Computed values

We ran PBEsol on a neutral vacant Ba site in tetragonal barium scandium tantalum oxide Ba₂ScTaO₆ (#123) (periodic cell with 30 atoms) (remark: doubtful) and found that its total magnetization of the cell is 2 Bohr magnetons and its max. atomic spin moment m_s is 0.265 Bohr magnetons.

We ran PBE on monoclinic B₂NP (#8) and found that its directionally averaged hole effective mass (harmonic mean) is 0.491 mₑ and its enthalpy of mixing ΔH_mix from the P63mc end members BN and BP is 393.0 meV/atom.

When the (001) surface of FeSi-type RuSi (P213) (9.3 Å film) is calculated with LDA, the average nearest-neighbour interatomic distance is 2.383 Å, the slab thickness d between the centres of the outermost atoms is 7.682 Å and the closest atom–atom distance is 2.362 Å.

We ran WC on Ta4W2CN5 (Pm) and found that its density of states within about 0.4 eV of the Fermi energy is 0.327 states/eV per atom.

We ran r2SCAN on a neutral Ga-on-In antisite (site 2 of 2) in InGaAlAs3 (Pmm2) (24-atom cell, from the pure elements) (remark: doubtful: it includes the strain energy of another functional's geometry) and found that its E_f is -0.17 eV.

We ran PBE on Ge replacing Sb (next to 2 Se and 4 Te) in triclinic Sb₄SeTe₅ (#2) (substituted fraction x = 1/12) (remark: doubtful: it includes the strain energy of another functional's geometry) and found that its substitution energy is 0.27 eV.

When trigonal cadmium zinc selenide CdZn₂Se₃ (#156) is calculated with LDA, the a is 4.021 Å, the cell length c is 9.951 Å, the mass density is 5.721 g/cm^3, the average nearest-neighbour interatomic distance is 2.434 Å and the closest atom–atom distance is 2.398 Å.

We ran RPBE on the (11-20) surface of GaAlN2 (P3m1) (4.8 Å film) and found that its computed direct gap E_g,dir is 1.585 eV.

When orthorhombic CGeSi (#44) is calculated with PBEsol, the a is 3.373 Å, the b is 3.427 Å, the cell length c is 14.76 Å, the mass density is 4.387 g/cm^3, the average nearest-neighbour interatomic distance is 2.044 Å and the closest atom–atom distance is 1.966 Å.

We ran r²SCAN+D3(BJ) on monoclinic barium selenide BaSe₂ (#15) and found that its volume is 33.0 Å³/atom. Experimentally, it has a volume of 33.10 Å³/atom (diffraction).

We ran PBE on a neutral vacant Al site in D0c AlPt₃ (32-atom supercell, Pt-rich conditions) and found that its E_f is 0.96 eV.

We ran PBE on monoclinic CoGe₂Ni₃Si₂ (#6) and found that its formation energy per atom is -0.40 eV per atom.

We ran HSE06@PBE on a nanosheet of monoclinic Ge₄S₂SeTe (#6) (1-layer) and found that its computed direct gap E_g,dir is 0.887 eV.

When monoclinic magnesium zinc cadmium oxide Mg₂ZnCd₅O₈ (#6) is calculated with HSE06@PBE, the computed band gap is 1.57 eV.

We ran LDA on the (11-20) surface of SbAs (R3m) (6.1 Å film) and found that its EA is 4.70 eV.

We ran LDA on Sn substituting for Al (site 7 of 8) in Al8Se5S3 (Pm) (1 in 16) and found that its computed width of the largest electronic gap close to E_F is 0.973 eV and its computed energy separation between the highest filled and lowest empty states is 0.000 eV.

When the (010) surface of Cd3ZnO4 (C2/m) (6.6 Å film) is calculated with PBE, the average nearest-neighbour interatomic distance is 2.105 Å, the slab thickness d between the centres of the outermost atoms is 5.240 Å and the closest atom–atom distance is 1.947 Å.

When rhombohedral BInP₂(112̄0) surface (#160) (film thickness 3.6 Å) is calculated with PBE, the EA is 4.06 eV.

When a thin (001)-oriented layer of hafnium oxide HfO₂ (approximately 8 Å thick) is calculated with HSE06@PBE, the computed band gap is 4.77 eV.

When a neutral F interstitial in In2AlN3 (P3m1) (36-atom cell, from the pure elements) is calculated with PBEsol (remark: doubtful: it includes the strain energy of another functional's geometry), the E_f is -1.44 eV.

When trigonal BrIMg (#156) is calculated with r2SCAN, the computed direct gap E_g,dir is 3.958 eV.

When tetragonal intermetallic V₂ZnAl(110) surface (#123) (film thickness 7.3 Å) is calculated with PBEsol, the workfunction is 4.23 eV.

We ran PBE on orthorhombic AlAs₂Ga₃Sb₂ (#25) and found that its a is 4.236 Å, its b is 4.239 Å and its cell length c is 11.96 Å.

When a neutral vacant In site in a sheet of indium telluride InTe (periodic cell with 36 atoms) is calculated with PBEsol (remark: doubtful: the moment doesn't fit the electron count, so bands are partly filled on this k-mesh), the total magnetization of the cell is 0.826 Bohr magnetons and the max. atomic spin moment m_s is 0.016 Bohr magnetons.